crystal  space group  case  method  remark  result  experiment
trigonal Hf4SSe7  P3m1, trigonal  biaxial ε∥ = -1%, (0001) plane  optB88-vdW  -  theoretical lowest direct bandgap 1.255 eV  -
AlN  F-43m  -  DFT-r2SCAN  -  ε∞ (isotropic average) 4.256; n_avg (long-wavelength limit, mean over directions) 2.063; ne − no 0.000  electronic permittivity = 4.2 (zinc blende); AlN (P63mc): refractive index = 2.15 (infrared)
ZrTi2S6  -  free-standing 2D crystal  vdW-DF-cx  doubtful: the gap is so narrow that the bands may be inverted  electron effective mass 0.49 m_0  -
TaNb3C4  Pmmm  -1.5% uniaxial strain along [001]  DFT-PBEsol  -  mean atomic volume 11 A^3/atom  -
rutile titania  -  in the unit cell of MoO2  DFT-PBEsol  -  theoretical bandgap 1.6 eV  unstrained TiO2 (rutile, P42/mnm): band gap = 3.05 eV
Sb4S3Te3  -  free-standing 2D crystal, ε_biax = +2% in plane  DFT-PBE  doubtful  harmonic average of the effective mass of holes over crystal directions 0.420 m_0  -
monoclinic Ge3Si3N8  Cc, monoclinic  under 10 GPa pressure  DFT-r2SCAN  doubtful  harmonic average of the effective mass of holes over crystal directions 1.368 m_0  -
ilmenite-type zinc metastannate  R-3, rhombohedral  -  HSE06@PBE  -  theoretical bandgap 3.3 eV  band gap = 3.7 eV (powder, optical absorption)
rock-salt calcium selenide  Fm-3m, cubic  -  DFT-PBE  -  ε∞ (isotropic average) 5.632; n_avg (long-wavelength limit, mean over directions) 2.373; ne − no 0.000  electronic permittivity = 5.04 (rock-salt), refractive index = 2.292 (at 555 nm)
HfO2  P3221  -  DFT-r2SCAN  -  mean atomic volume 24 A^3/atom  HfO2 (P21/c): volume = 11.53 Å³/atom (diffraction)
rhombohedral Ti4Pt3NiGe4  R3m, rhombohedral  -  PET-OMat-S (machine-learned potential)  -  mean atomic volume 17 A^3/atom  -
tetragonal ZrVTe8  P422, tetragonal  -  DFT-PBEsol  -  net spin moment 0.1 μB/atom  -
monoclinic Cu2Al2S3Se  C2, monoclinic  -  DFT-PBEsol  -  electron effective mass 0.19 m_0  -
face-centered cubic nickel  -  -  DFT-r2SCAN  -  mean atomic volume 11 A^3/atom  volume = 10.94 Å³/atom (diffraction)
rhombohedral PbGe4Se3Te2  R3m, rhombohedral  -  DFT (LDA)  doubtful: it includes the strain energy of another functional's geometry  formation energy from the elements -0.2 eV/atom  -
rhombohedral TiYSc2O6  R32, rhombohedral  -  DFT (LDA)  doubtful: it includes the strain energy of another functional's geometry  formation energy from the elements -3.5 eV/atom  -
InAlPAs  R3m  -1.5% biaxial strain in the (0001) plane, other dimensions held  PBE0@PBE  -  theoretical bandgap 2.1 eV  -
Cu2CdSnTe2S2  Fmm2  +2% biaxial strain in the (001) plane  HSE06+D3(BJ)-ATM  -  theoretical lowest direct bandgap 0.527 eV  -
orthorhombic TaMoN2  Imm2, orthorhombic  -  MACE-MPA-0 (machine-learned potential)  -  mean atomic volume 10 A^3/atom  -
Ag2AlGaTe4  I-4  -  DFT-r2SCAN  -  theoretical bandgap 1.2 eV  -
rhombohedral TaNb2MoCo8  R3m, rhombohedral  biaxial ε∥ = +1%, (0001) plane  DFT-PBEsol  -  electronic density of states near the Fermi level (within about 0.4 eV) 1.506 states/eV per atom; electron spin polarization in an energy window around EF -3.65 %; highest spin magnetic moment among all atomic sites 0.275 Bohr magnetons; strain energy per atom 3.565 meV/atom; ⟨σ∥⟩ (tension positive) 5.061 GPa  -
rutile germania  -  -  HSE06+D3(BJ)  -  theoretical lowest direct bandgap 3.533 eV  band gap = 4.68 eV (rutile)
hexagonal MoSTe  P63mc, hexagonal  -  PBE+D3(BJ)  -  C33 79.38 GPa; C44 27.53 GPa; VRH Poisson's ratio 0.195  -
orthorhombic MgCd3Se4  Amm2, orthorhombic  uniaxially strained by -1.5% along [100]  DFT-PBE  -  harmonic average of the effective mass of holes over crystal directions 0.230 m_0; strain energy per atom 0.917 meV/atom; uniaxial stress (tension positive) -0.655 GPa  -